Computed values

Within DFT (PBE), ilmenite-type CoTiO3 (remark: in its own antiferromagnetic order) is found to have a magnetic moment of 0.00 μ_B/atom.
hexagonal intermetallic VCo3 [P63/mmc] was studied in revPBE, where its heat of formation equals -0.15 eV atom⁻¹.
MnSn2 [I4/mcm] was studied in DFT (PBE), where its μ_spin(Mn) equals 2.69 μB. In experiments on it, the ordered moment is 2.33 μB (tetragonal, for Mn, 4.2 K).
Within r2SCAN meta-GGA, cubic perovskite CsCaCl3 [Pm-3m] is found to have an average volume per atom of 31.6 Å³ per atom.
Within vdW-DF2, Ni4B3 [Pnma] is found to have an average volume per atom of 9.0 Å³ per atom. In the lab, it shows a volume of 8.36 Å³/atom (diffraction).
rock-salt EuTe [Fm-3m] was studied in PBE+D3 (remark: the same as without the splitting, since it is a metal in PBE+D3), where its highest vibrational frequency at Γ including longitudinal-transverse optical splitting equals 122 cm⁻¹. Measurements on EuTe (phase not stated) find a zone-centre LO phonon of 145 cm⁻¹ (1.8 K, resonant Raman scattering).
Within RPBE, hexagonal Pr3Ga3Ge2O10S3 [P-62c] is found to have a heat of formation of -1.96 eV atom⁻¹.
Within DFT (PBEsol), orthorhombic ErFeO3 (erbium iron oxide) [Pnma] is found to have a lattice constant a of 5.580 Å, a lattice constant b of 7.470 Å and a c of 5.158 Å. As measured, it has a = 5.593, b = 7.602, c = 5.269 Å (295 K, powder XRD, on the paper's own axes).
chalcopyrite CuGaSe2 was studied in PBE+D3, where its theoretical smallest direct gap equals 0.16 eV. In experiments on CuGaSe2 (I-42d), the band gap is 1.67 eV (chalcopyrite, direct).
Within RPBE, monoclinic KBaB5O9 [P21/c] is found to have an average volume per atom of 13.7 Å³ per atom. In experiments on it, the volume is 12.29 Å³/atom (296 K, diffraction).
Within rVV10, FeB-type YPt [Pnma] is found to have an average volume per atom of 22.8 Å³ per atom.
GdAlO3 perovskite was studied in HSE06 hybrid DFT, where its ε_s equals 18.7. In the lab, it shows a static permittivity of 18 (perovskite, ceramic, at microwave frequency).
Within PBE+D3, EuF2 [Fm-3m] is found to have a lattice constant a of 5.836 Å. Measurements on it find a = 5.808 Å (fluorite type (C1)).
Within vdW-DF-cx, orthorhombic CsVO3 (cesium vanadium oxide) [Pbcm] is found to have a heat of formation of -2.46 eV atom⁻¹.
Within rev-vdW-DF2, NaAsS2 [P21/c] is found to have a lattice constant a of 5.798 Å, a lattice constant b of 11.434 Å, a c of 5.580 Å and a β of 90.44 °.
Within PBE+D3, ferrite (Fe) is found to have a μ_spin(Fe) of 2.17 μB. Measurements on it find an ordered moment of 2.22 μB (bcc, for Fe, polarised neutron diffraction).
Within r2SCAN meta-GGA, FeB-type LaSi [Pnma] is found to have an average volume per atom of 25.9 Å³ per atom. Experiment gives it a volume of 25.16 Å³/atom (diffraction).
AlB2-type HfB2 was studied in BLYP, where its second-order elastic constant C33 equals 404 GPa, its second-order elastic constant C44 equals 223 GPa and its second-order elastic constant C66 equals 237 GPa.
Within r2SCAN meta-GGA, rock-salt CaTe [Fm-3m] is found to have a heat of formation of -1.93 eV atom⁻¹. In experiments on CaTe (Fm-3m), the formation enthalpy is -65 kcal/mol, or -1.41 eV/atom (NaCl type, 298 K).
Within PBE+U, orthorhombic Al2W3O12 is found to have a highest vibrational frequency at Γ including longitudinal-transverse optical splitting of 1020 cm⁻¹.
Within r2SCANh, chalcopyrite CuFeS2 is found to have a theoretical energy gap of 1.32 eV. In the lab, it shows a band gap of 0.53 eV.
Within RPBE, Cu is found to have a lattice constant a of 3.672 Å. When Cu (Fm-3m) is measured, a = 3.615 Å (face-centered cubic, 300 K).
Within vdW-DF2, Cs2Ba3(P2O7)2 [P212121] is found to have an average volume per atom of 18.7 Å³ per atom. As measured, Cs2Ba3(P2O7)2 (P212121) has a volume of 17.60 Å³/atom (296 K, diffraction).
orthorhombic Cr2SiO4 [Fddd] was studied in MS2, where its heat of formation equals -2.14 eV atom⁻¹.